Simulation summary

| Crystal | Symmetry | Case | Functional | Remark | Result |
|---|---|---|---|---|---|
| X2-YSO | C2/c | pH: 7 | a Pourbaix diagram (r²SCAN, with tabulated energies of ions and oxides) | - | driving force to decompose in water at pH 7 and 1.23 V 0.03 eV per atom; share of its atoms other than O and H that dissolve or leave as gas at pH 7 and 1.23 V 100 %; volume of the solids with oxygen that it turns into at pH 7 and 1.23 V, over its own 0.0 |
| montroydite (mercury(II) oxide) | - | - | rev-vdW-DF2 | - | net moment 0.00 μB per atom |
| TiGaSi | Cmcm | - | r²SCAN | - | volume 15.0 Å³ per atom |
| LiV2N3 | Cmcm | - | r²SCAN, harmonic | - | lowest optical phonon at Γ (negative if imaginary) by r2SCAN 144 cm⁻¹; highest phonon at Γ without the LO shift by r2SCAN 670 cm⁻¹; lowest phonon among the waves that double the cell (negative if imaginary) by r2SCAN 72 cm⁻¹; most imaginary phonon (negative, or 0 if there is none) by r2SCAN 0 cm⁻¹; top of the phonon spectrum by r2SCAN 703 cm⁻¹; mean phonon frequency by r2SCAN 407 cm⁻¹ |
| Co5Al4Si | P4/mmm | - | r²SCAN | - | density 6.44 g/cm³; energy above competing phases 15 meV/atom; cohesive energy 4.78 eV/atom; states at Fermi level 0.31 per eV per atom |
| Cs8MnAu8I15Br8 | P1 | - | r²SCAN+rVV10 | the magnetic order is undecided | net moment 0.12 μB per atom |
| MnP-type NiSi | Pnma | - | r²SCAN | - | mean energy of a set of vacancies 1.41 eV |
| Bi24AuSb7S48 | P1 | - | r²SCAN+rVV10 | - | volume 26.2 Å³ per atom |